DFT results

formula & symmetry & case & method & volume [Å³ per atom] & experiment \\
\hline
RbScF2Br2 & P4/mmm & - & r2SCAN+D3(BJ) & 24.9 & - \\
CsKS & F$\bar{4}$3m & - & DFT-HSE06 & 40.3 & - \\
infinite-layer CaCuO$_{2}$ & - & +1.5% uniaxial strain along [110] & PET-MAD-S 1.6 (machine-learned potential) & 11.7 & - \\
MgSO$_{4}$ & I$\bar{4}$ & - & PET-MAD-S 1.6 (machine-learned potential) & 16.8 & MgSO4 (Pnma): volume = 11.35 Å³/atom (293 K, diffraction) \\
BaPdIn & P$\bar{6}$m2 & - & DFT (LDA) & 27.9 & - \\
Nb5Si & Cmmm & - & DFT-r2SCAN & 17.2 & - \\
Sn$_{2}$SeTe & Pmmn & - & DFT-HSE06 & 30.4 & - \\
SrPtZnAl$_{2}$ & I4mm & - & DFT-r2SCAN & 20.3 & - \\
Y$_{2}$Sc$_{4}$In$_{2}$PN & I4/mmm & - & MS-B86bl & 22.4 & - \\
SrZnGa & Imm2 & - & PET-OMat-S (machine-learned potential) & 24.3 & - \\
LaVO$_{4}$ & I4$_{1}$/a & started as I41/a & PET-OMAD-S (machine-learned potential) & 13.6 & LaVO4 (P21/c): volume = 13.91 Å³/atom (diffraction) \\
Sr2PdPtO6 & P312 & - & r2SCAN+D3(BJ) & 15.1 & - \\
Ti$_{2}$PdN & R3m & - & DFT-r2SCAN & 12.7 & - \\
Mn2Ge & P63/mmc & -0.5% biaxial strain in the (0001) plane & r2SCAN+rVV10 & 13.4 & - \\
Sc$_{6}$SbAs$_{2}$Se$_{3}$ & C2/m & - & r2SCAN+SOC & 21.2 & - \\
SrCdBiF & P4/nmm & +1% uniaxial strain along [110] & PET-OMat-S (machine-learned potential) & 25.6 & - \\